At the MACE-MPA-0 (machine-learned potential) level, AsGa$_{3}$InSb$_{3}$ (Amm2, orthorhombic) shows a mean atomic volume of 29.8 A^3/atom.

At the DD-RSH-CAM level, ClH$_{3}$Sn (Cmc2$_{1}$, orthorhombic) (at 1 gigapascals) shows a calculated band-gap energy of 6.98 eV.

At the DFT-PBEsol level, CdSeTeZn (R3m, rhombohedral) (using the MgZnSeTe cell parameters) shows a min. optical phonon freq. at Γ (imag. as negative) of 31.04 cm-1.

At the DFT (r2SCAN) level, CHf$_{3}$N$_{2}$Zr (R3m, rhombohedral) ([11$\bar{2}$0] axis strained by +4.5%, remaining dimensions unchanged) shows an electronic DOS in a window of about ±0.2 eV centered on the Fermi energy of 0.446 states/eV per atom.

According to DFT (r2SCAN), Bi$_{3}$In$_{4}$Sb (I4mm, tetragonal) (remark: doubtful: it relaxed to a cell whose proportions differ from the given one's by over 8%) has an electronic DOS in a window of about ±0.2 eV centered on the Fermi energy of 0.263 states/eV per atom.

At the hybrid DFT (HSE06) level, Cd3Zn2Te4Se (Cm) (at 6 GPa) shows a longest Zn–neighbour distance in the first coordination sphere of 2.593 Å and a volume change of -10.15 %.

According to MACE-MPA-0 (machine-learned potential), BiCd$_{2}$GaO$_{6}$ (R3, rhombohedral) has an incompressibility of 137 GPa.

At the hybrid DFT (HSE06) level, Co$_{4}$FeNi$_{12}$Pt (P$\bar{1}$, triclinic) (+2% axial strain in the [100] direction) shows a magnetic moment of 1.16 Bohr magnetons per atom.

At the DFT-PBEsol level, Ba$_{2}$NiP$_{2}$ (I4/mmm, tetragonal) (at 3 gigapascals) shows a mean atomic volume of 27.7 A^3/atom.

According to DFT-PBEsol, CaH$_{6}$OsSr (F$\bar{4}$3m, cubic) has a formation energy of -0.63 eV atom⁻¹.

At the DFT (r2SCAN) level, Cd$_{4}$STe$_{4}$Zn (Cm, monoclinic) shows a hole effective mass m$_{h}$* harmonically averaged over directions of 0.230 m₀.

At the DFT-PBEsol level, La$_{4}$NiO$_{8}$ (Cmmm, orthorhombic) (under +3% shear between [010] and [001]) shows a strain energy of -1.691 meV per atom and a shear stress component of 2.161 GPa.

According to DFT-PBEsol, Cl$_{6}$NaRb$_{2}$Sm (Fm$\bar{3}$m, cubic) has an electronic DOS in a window of about ±0.2 eV centered on the Fermi energy of 1.114 states/eV per atom, a degree of spin polarisation around E$_{F}$ of 100 % and a maximum local spin moment of 5.042 Bohr magnetons.

According to DFT-PBEsol, Cu$_{3}$SbSe$_{4}$ (I$\bar{4}$2m, tetragonal) has a mean atomic volume of 22.3 A^3/atom. Experimentally, it has a volume of 22.59 Å³/atom (diffraction).

According to DFT (r2SCAN), NbSnSi6C4Ge4 (Amm2) has an electronic DOS in a window of about ±0.4 eV centered on the Fermi energy of 0.335 states/eV per atom.

According to hybrid DFT (HSE06), LaNa$_{2}$S$_{4}$Y (I$\bar{4}$m2, tetragonal) has a calculated band-gap energy of 3.23 eV.

At the PET-OMat-S (machine-learned potential) level, HfSb (Cmcm, orthorhombic) shows a formation energy of -0.51 eV atom⁻¹.

At the SCAN+rVV10 level, Co$_{2}$Fe$_{3}$MnNi$_{4}$ (Pmm2, orthorhombic) shows an electronic DOS in a window of about ±0.2 eV centered on the Fermi energy of 0.677 states/eV per atom, a degree of spin polarisation around E$_{F}$ of -55.12 % and a maximum local spin moment of 3.482 Bohr magnetons.

At the r2SCAN+D3(BJ) level, Hf$_{5}$S$_{2}$Se$_{6}$Te$_{2}$ (P3m1, trigonal) (biaxially strained by +2.4% in the (0001) plane) shows a mean atomic volume of 26.5 A^3/atom.

At the DFT-PBEsol level, F$_{6}$MnTc (Fm$\bar{3}$m, cubic) (FM spin arrangement) shows a lattice parameter a of 7.994 Å, a volumetric mass density of 3.469 g cm⁻³ and a mean nearest-neighbour (NN) spacing of 1.951 Å.

According to EV93, B$_{2}$F$_{2}$O$_{3}$Sr (P31m, trigonal) (remark: doubtful) has a hole effective mass m$_{h}$* harmonically averaged over directions of 2.030 m₀.

At the LAK level, Ag2NiAl4 (R-3m) shows a formation energy of 0.01 eV atom⁻¹.

At the GLLB-SC level, AlAs$_{4}$GaInSc (Pm, monoclinic) (at 2 gigapascals) shows a calculated band-gap energy of 1.36 eV.

At the DFT (r2SCAN) level, MnFe3Ni12 (P4/mmm) shows a mean atomic volume of 10.9 A^3/atom.